{"formula": "TiNbSi4", "sg": "F222, no. 22", "xc": "GGA-PBEsol", "mean atomic volume [Å3/atom]": 14.1}
{"formula": "Zr2CN", "sg": "R-3m, no. 166", "case": "Se-for-N substitution, 1 in every 7 substituted", "xc": "LDA", "density of states within about 0.4 eV of the Fermi energy [states/eV per atom]": 0.268}
{"formula": "α-tin (110)", "case": "H-terminated 18.8 Å slab", "xc": "LDA", "remark": "doubtful: it includes the strain energy of another functional's geometry", "surface formation energy with respect to the bulk and H2 molecules [J/m²]": 0.418}
{"formula": "Zn3In2S6", "sg": "P3m1, no. 156", "case": "Li-for-Zn substitution (site 3 of 3), 1 in every 9 substituted", "experimental value": "Zn3In2S6 (P3m1): optical gap 2.74 eV (extrapolated as for an indirect gap, at room temperature, by diffuse reflectance, on a powder)", "xc": "vdW-DF-cx", "remark": "doubtful", "calculated maximum gap around the Fermi energy [eV]": 0.866}